First-principles data

* Mo1 Se1 Te1 in P-6m2, substitutional Al impurity at the Mo site (next to 6 Se), 1 out of 8: PET-OMAD-S (machine-learned potential) (remark: doubtful: it includes the strain energy of another functional's geometry) substitutional energy 1.73 eV
* Cd3 Mg1 O6 Zn2 in P3m1: PBEsol cell volume per atom 11.3 A^3/atom
* S1 Se2 Zn3 in P3m1, substitutional P impurity at the S site, 1 out of 4: HSE06 (remark: doubtful) total magnetization of the cell 0.500 Bohr magnetons, largest single-site spin moment (m_max) 0.075 Bohr magnetons
* rock-salt BaSe, (1 1 0) facet, 6.9-Å-thick slab: HSE06@PBE calculated lowest direct bandgap 1.903 eV [measured: bulk BaSe (NaCl type, Fm-3m): smallest direct gap = 3.66 eV (single crystal, 2 K, direct gap at X point)]
* Hf1 Zn1 Zr1 in I4mm: MACE-MPA-0 (machine-learned potential) Hill-averaged shear modulus GH 41.00 GPa, Young's modulus (Voigt–Reuss–Hill average) 109.7 GPa, elastic stiffness coefficient c11 161.1 GPa, elastic stiffness coefficient c12 70.10 GPa, elastic stiffness coefficient c13 106.2 GPa, elastic stiffness coefficient c33 123.2 GPa
* Al2 Cu3 Ni3 in R-3m, (11-20) facet, 6.1-Å-thick slab: EAM (force field) surface formation energy 1.45 J/m²
* Al2 Cu1 Mg1 in Cmcm, (0 0 1) facet, 3.6-Å-thick slab: PBEsol calculated band gap Eg 0.00 eV
* Ni in Fm-3m, (1 1 1) facet, 10.2-Å-thick slab: WC density of states N(E) averaged over approximately EF ± 0.2 eV 1.716 states/eV per atom, spin polarization near EF -79.93 %, largest single-site spin moment (m_max) 0.703 Bohr magnetons
* Al2 Ga1 in P-3m1, substitutional Ge impurity at the Ga site, 1 out of 9: PBE+D3(BJ) (remark: doubtful) density of states N(E) averaged over approximately EF ± 0.4 eV 0.303 states/eV per atom
* In6 S1 Se3 Te2 in Cm: SevenNet-l3i5+D3(BJ) (machine-learned potential) cell volume per atom 26.9 A^3/atom
* WSeS in P-3m1, neutral W vacancy (next to 6 S), 36-atom cell, from the pure elements: MS2 (remark: doubtful: it includes the strain energy of another functional's geometry) energy of formation 5.90 eV
* Cd2 Cu3 Mg1 P4 in P-42m: PBEsol density of states N(E) averaged over approximately EF ± 0.4 eV 0.457 states/eV per atom
* HfN in P63/mmc, (10-10) surface, 10.9 Å film: AM05 (remark: doubtful: it includes the strain energy of another functional's geometry) surface formation energy 2.51 J/m²
* Ge1 S1 in R3m, (11-20) facet, 11.3-Å-thick slab: BLYP E_vac − E_VBM 4.56 eV [measured: Ge1 S1 (orthorhombic (Ge1 S1-type, Pnma)): ionisation energy = 5.7 eV (photoemission)]
* Cd2 Mg1 Te4 Zn1 in I-4: LDA cell volume per atom 31.3 A^3/atom
* HfZrTi2O8 in C222: revPBE (remark: doubtful: it includes the strain energy of another functional's geometry) alloy formation enthalpy from the I-4m2 parent compounds HfTiO4 and ZrTiO4 0.287 meV atom⁻¹